DFT results

[r2SCAN+rVV10 with independent particles and HSE06's gap, where absorption reaches 1 per μm] CaInBr3 in Cmcm (remark: by direct transitions alone, 0.31 eV above the indirect gap): photon energy at which absorption reaches 1 per μm = 4.06 eV
[r2SCAN+rVV10] In2ZrCl6 in P-31m, no. 162: calculated band gap = 2.40 eV
[r2SCAN] BaB2Se4 in Cccm, no. 66: net magnetic moment = 0.00 μB per atom
[r2SCAN] YZn3P3 in R3m (remark: without LO-TO splitting): highest zone-center phonon frequency = 353 cm⁻¹
[PBEsol] Hf3SbTe3 in P63/m, no. 176: spin polarisation of the current, negative for the minority spin = 0.0 %, ratio of the highest to the lowest plasma frequency = 1.53
[r2SCAN] WC-type TaAs: formation energy = -0.64 eV per atom
[r2SCAN+rVV10] ScRuP in Pnma: formation energy = -1.25 eV per atom
[HSE06] pilsenite (Bi4Te3) in R-3m, no. 166: calculated band gap = 0.00 eV
[r2SCAN] Ba2CaIr4 in Immm, no. 71: largest atomic moment = 0.18 μB, magnetisation = 0.04 T, size of the spin polarisation at Fermi level = 30 %, lead of parallel spins over the best other order = -0.1 meV per magnetic atom
[r2SCAN] BaPt2Ga2 in P21/c, no. 14: net magnetic moment = 0.00 μB per atom
[r2SCAN] LiSnSb in P4/nmm, no. 129: width of the hyperbolic range of photon energy = 0.00 eV, chroma C* = 2, lightness L* = 92, redness a* = 0.00, yellowness b* = 1, share of sunlight that a flat surface absorbs = 21 %
[rev-vdW-DF2] Li3H(OH)2 in I4/mmm: net magnetic moment = 0.00 μB per atom
[r2SCAN] TiWAl6 in P4/mmm, no. 123: formation energy = -0.32 eV per atom
[r2SCAN+rVV10] LiBe2F5 in C2/c (remark: without LO-TO splitting): highest zone-center phonon frequency = 968 cm⁻¹
[the Wannier-Mott model (on r2SCAN's masses and permittivity)] InBr in Cmcm, no. 63: binding energy of the exciton by the Wannier-Mott model = 0.043 eV, radius of the exciton by the Wannier-Mott model = 24.8 Å
[r2SCAN+rVV10] TaI2Cl2 in Immm, no. 71: density = 5.57 g/cm³, energy above competing phases = -18 meV/atom, cohesive energy = 3.89 eV/atom
[r2SCAN+rVV10] LuCuTe2 in P3m1, no. 156: static dielectric constant = 16.7
[PBE] PtBe2 in I4/mmm, no. 139: density = 11.18 g/cm³, energy above competing phases = 86 meV/atom, cohesive energy = 4.84 eV/atom, states at Fermi level = 0.44 per eV per atom
[DD-r2SCANH with spin-orbit coupling] Cd3ZnTe4 in I-42m, no. 121: calculated band gap = 1.70 eV
[r2SCAN] Ta2O5 in I4/mmm, no. 139: electronic permittivity = 4.26, lowest optical vibration = 39 cm⁻¹, highest vibration at Γ, with the longitudinal shift = 1040 cm⁻¹, largest principal refractive index = 2.10, largest principal Born charge of Ta = 9.19 e [experiment: Ta2O5 (phase not stated): electronic permittivity 4.84 (refractive index squared)]
[r2SCAN+D3] SbF3 in Pnma, no. 62: volume = 15.6 Å³ per atom [experiment: SbF3 (Ama2): volume 16.76 Å³/atom (diffraction)]
[PBEsol] LiPdH in P42/mmc, no. 131: volume = 10.5 Å³ per atom
[r2SCAN] RaPdN2 in P2/m, no. 10: density = 7.01 g/cm³, energy above competing phases = 201 meV/atom, cohesive energy = 4.00 eV/atom, states at Fermi level = 0.41 per eV per atom
[r2SCAN] LaCuAl4Si2 in P4/mmm, no. 123: volume = 18.2 Å³ per atom